Calculations on tetragonal Hf₅Ag₃ in P4/mmm, tetragonal with GGA-PBEsol yield an energy of formation of -0.1 eV/atom.

Calculations on hexagonal In₃BN₄ in P6̄m2, hexagonal with GGA-PBEsol yield an energy of formation of 0.5 eV/atom.

Calculations on orthorhombic Co₁₀NiPtAl₄ in Imm2, orthorhombic (uniaxial [100] strain of -4.5%) with r²SCAN (remark: doubtful: the cells may be in different spin or electronic states, so their differences needn't come from the stated change) yield a density of states within about 0.4 eV of the Fermi level of 0.877 states/eV per atom, a spin polarisation near the Fermi level of -66.45 % and a largest spin moment on one atom of 1.661 μB.

Calculations on monoclinic SbGa₃Se₆ in P2₁/m, monoclinic (fixed SbAs₃Se₆ cell) with N12-SX yield a computed smallest direct gap of 1.470 eV.

As measured, TiRu2Si (Fm-3m) has a band gap of 0.24 eV (polycrystal). With HSE, we obtain for full-Heusler TiRu₂Si a computed band gap of 0.8 eV.

As measured, unstrained Fe0.6Ni0.4 (alloy, Fm-3m) has an ordered moment of 2.44 μB (polycrystal, for Fe, 298 K, disordered, neutron scattering). Calculations on trigonal Fe₃Ni₂ in P3̄m1, trigonal (fixed Al₃Ni₂ cell) with GGA-PBEsol yield a density of states within about 0.2 eV of the Fermi level of 1.167 states/eV per atom, a spin polarisation near the Fermi level of -75.79 % and a largest spin moment on one atom of 2.854 μB.

With HSE, we obtain for monoclinic Ga₆As₃P₂Sb in Cm, monoclinic (+3% strain along the [001] axis, no transverse cell relaxation) an onset of strong absorption (10 per μm) of 1.855 eV, a reflectance at 589 nm of 40.67 %, a refractive index at 589 nm of 4.372, an extinction coefficient at 589 nm of 0.786, a refractive index at 193 nm of 1.429 and an extinction coefficient at 193 nm of 2.825.

With GGA-PBEsol, we obtain for rhombohedral ScGaO₃ in R3̄c, rhombohedral a density of 5.246 g/cm³, a mean distance to the nearest neighbour of 1.973 Å, a lattice constant a of 5.281 Å, a lattice constant c of 12.79 Å and a mean distance from the Sc site to its 3 nearest neighbours of 2.009 Å.